MgCdHg₂Se₄ [#38]
functional: DFT (PBEsol)
mean atomic volume: 28.1 Å^3/atom

ZrTa₇C₄ [#6]
functional: HSEsol
mean atomic volume: 13.8 Å^3/atom

Zr₂FeIr₂CoGa₂ [#115]
functional: DFT (PBEsol)
mean atomic volume: 14.6 Å^3/atom

moganite (SiO₂), uniaxial strain ε = +1.5% along [100]
functional: non-SCC DFTB (tight binding)
mean atomic volume: 12.8 Å^3/atom
measured: unstrained SiO2 (C2/c): volume = 12.67 Å³/atom (298 K, diffraction)

Ga₅Al₃NSb₇ [#25]
functional: r2SCAN meta-GGA
mean atomic volume: 26.2 Å^3/atom

Pd₂InSn [#123]
functional: DFT (PBEsol)
mean atomic volume: 18.3 Å^3/atom

C₆H₈N₁₀O₁₀ [#2], biaxial ε_∥ = +1.6%, (010) plane
functional: r2SCAN+D3(BJ)
mean atomic volume: 10.0 Å^3/atom
measured: unstrained C6H8N10O10 (P-1): volume = 10.11 Å³/atom (173 K, diffraction)

Ti4RuFe3 [I4/mmm], I4/mmm order with 50% unlike pairs
functional: DFT (PBEsol)
mean atomic volume: 12.8 Å^3/atom

Mg₄IrNiIn₂ [#187]
functional: r2SCAN meta-GGA
mean atomic volume: 18.9 Å^3/atom

Zr₃ZnIn₂ [#123]
functional: SG4
mean atomic volume: 20.1 Å^3/atom

SnPb₂TeO₄Br₂ [#38], biaxial ε_∥ = -2.4%, (100) plane
functional: PET-OMat-S (machine-learned potential)
mean atomic volume: 20.3 Å^3/atom

VWSi₂C₄ [#156]
functional: PET-OMAD-S (machine-learned potential)
mean atomic volume: 11.1 Å^3/atom

Sb2STe2 [P2/m]
functional: rev-vdW-DF2
mean atomic volume: 30.0 Å^3/atom

Ir₃Al [#140]
functional: DFT (PBEsol)
mean atomic volume: 13.9 Å^3/atom

In2AlAs2Sb [P-3m1], -1.5% biaxial strain in the (0001) plane
functional: DFT (PBEsol)
mean atomic volume: 22.3 Å^3/atom

HfCoPdIn [#131]
functional: MACE-MPA-0 (machine-learned potential)
mean atomic volume: 16.5 Å^3/atom

V₄GaGe [#123]
functional: DFT-LDA
mean atomic volume: 13.0 Å^3/atom

Cu2CdGeS3Te [Cm]
functional: r2SCAN meta-GGA
mean atomic volume: 21.8 Å^3/atom

Rh₂Cu₇ [#69]
functional: SevenNet-l3i5 (machine-learned potential)
mean atomic volume: 12.6 Å^3/atom

HBr phase III
functional: PET-OMAD-S+D3(BJ) (machine-learned potential)
mean atomic volume: 19.5 Å^3/atom
measured: volume = 23.36 Å³/atom (diffraction)

AgIrRh4Ni2Al8 [Imm2]
functional: r2SCAN meta-GGA
mean atomic volume: 13.3 Å^3/atom

BiSO [#139]
functional: DFT (PBEsol)
mean atomic volume: 18.5 Å^3/atom

Ti2Ru7 [Fmmm], +1% uniaxial strain along [001]
functional: r2SCAN meta-GGA
mean atomic volume: 14.6 Å^3/atom

W3ZrS6Te2 [Imm2], +2% uniaxial strain along [001]
functional: HSE06+D3(BJ)
mean atomic volume: 19.6 Å^3/atom